DFT results

We ran optB88-vdW on ZrTe2 (C2/m, No. 12) (remark: doubtful: it includes the strain energy of another functional's geometry) and found that its enthalpy of formation is -0.8 eV per atom. Experiment gives ZrTe2 (P-3m1) a formation enthalpy of -294.1 kJ/mol (powder, 298.15 K, fluorine combustion calorimetry).
We ran PBEsol on Hf3CoGa3 (C2/m) and found that its enthalpy of formation is -0.5 eV per atom.
When RbKCaH4 (I4mm, No. 107) is calculated with HSE06, the enthalpy of formation is -0.4 eV per atom.
When orthorhombic LaLuO3 is calculated with r2SCAN (remark: doubtful: it includes the strain energy of another functional's geometry), the enthalpy of formation is -3.8 eV per atom.
When Co3NiGe8 (C2, No. 5) is calculated with PBEsol, the enthalpy of formation is -0.2 eV per atom.
When AgIn4 (I4/mmm, No. 139) is calculated with SCAN+rVV10 (remark: doubtful: it includes the strain energy of another functional's geometry), the enthalpy of formation is 0.0 eV per atom.
We ran LDA on a sheet of Li2HOCl (P4mm, No. 99) (1-layer) and found that its enthalpy of formation is -1.8 eV per atom.
We ran r2SCAN on Sc5GaN6 (C2/m, No. 12) and found that its enthalpy of formation is -1.8 eV per atom.
We ran r2SCAN+D3(BJ) on BaSrSn2O4 (Pmm2, No. 25) and found that its enthalpy of formation is -2.2 eV per atom.
When BaMg2PtAu (I4mm) is calculated with PBEsol, the enthalpy of formation is -0.7 eV per atom.
When LuPdAu3 (Cm) is calculated with PET-OMat-S (machine-learned potential), the enthalpy of formation is -0.7 eV per atom.
When Sr3Ca4Zn (P4/mmm) is calculated with PBEsol, the enthalpy of formation is 0.0 eV per atom.